Simulation summary

- monoclinic Be6Al6C3Se5S4 (P2, monoclinic): HSE computed E_g 2.62 eV
- monoclinic Ac2Zr2TaNbO12 (P2, monoclinic): PBE0 computed E_g 6.00 eV
- tetragonal KCu3O2 (I41/acd, tetragonal): r²SCAN+U atomic volume 16.9 Å³/atom
- K3TlF6 (P21/c): HSE computed E_g 5.82 eV
- delafossite CuAlO2 (R-3m), temperature: 300, grain: 20: Boltzmann equation in r²SCAN+U κ_l,avg (300 K, phonon BTE, r2SCAN+U) 61.63 W/m·K, lattice thermal conductivity along the least conductive direction at 300 K (BTE, r2SCAN+U) 55.95 W/m·K, lattice thermal conductivity anisotropy κ_max/κ_min at 300 K (r2SCAN+U, BTE) 1.30, average phonon linewidth-to-frequency ratio at 300 K from the Boltzmann transport equation with r2SCAN+U 1.80 %, relative contribution of phonon coherences to the lattice thermal conductivity at 300 K (BTE, r2SCAN+U) 0.28 %, r2SCAN+U direction-averaged lattice thermal conductivity κ_L for 20 nm grains at 300 K 16.5 W/m·K; vs experiment: thermal conductivity = 3.5 W/(m K) (delafossite, 298 K, bulk material)
- tetragonal Tl4PbTe3 (I4/mcm, tetragonal): r²SCAN+rVV10 density 9.04 g/cm3, ΔE vs. competing phases -15 meV/atom, cohesive energy 2.90 eV atom⁻¹; vs experiment: density = 9.07 g/cm³ (tetragonal, experimental density)
- tetragonal VCu5AgBe3 (P4mm, tetragonal): r²SCAN net magnetization 0.00 μB per atom
- Lu2In2Te3Se (R-3m), gap: own, wavelength: 365, period: 100, width: 30, height: 150: Meep, on r²SCAN with the gap of VASP's r²SCAN ER of the wire-grid polarizer (WGP) at 365 nm 57.0 dB, wire-grid transmission for the passed polarisation at 365 nm 56 %
- orthorhombic Ce2O2Se (cerium oxyselenide) (Pnnm, orthorhombic): r²SCAN density 6.55 g/cm3, ΔE vs. competing phases -85 meV/atom, cohesive energy 6.55 eV atom⁻¹
- AlN (F-43m): r²SCAN+rVV10 computed E_g 3.90 eV; vs experiment: band gap = 5.34 eV (zincblende)
- tetragonal In2GeS (I-42d, tetragonal): HSE06+D3 atomic volume 26.7 Å³/atom
- monoclinic Ag2Cu4Ta2TeSe7 (Pm, monoclinic): HSE computed E_g 2.06 eV
- LuCuO3 (Pbcm): r²SCAN+U with independent particles and r²SCAN+U's gap difference in optical absorption threshold between polarizations 0.02 eV, high-frequency dielectric constant ε_∞ in the independent-particle approximation 7.91, abs. coeff. (589 nm) 41.35 per μm, photovoltaic efficiency limit for an absorber thickness of 50 nm 15.0 %
- tetragonal ZnCN2 (zinc cyanamide) (I-42d, tetragonal): r²SCAN clamped-ion permittivity ε_∞ computed with the r2SCAN functional 3.51
- triclinic MgMoO4 (magnesium molybdate) (P-1, triclinic): r²SCAN+U atomic volume 14.4 Å³/atom; vs experiment: MgMoO4 (C2/m): volume = 13.23 Å³/atom (293 K, diffraction)
- tetragonal Ta13Nb2 (P42/mnm, tetragonal), (001) slab: r²SCAN γ_surf 2.69 J/m2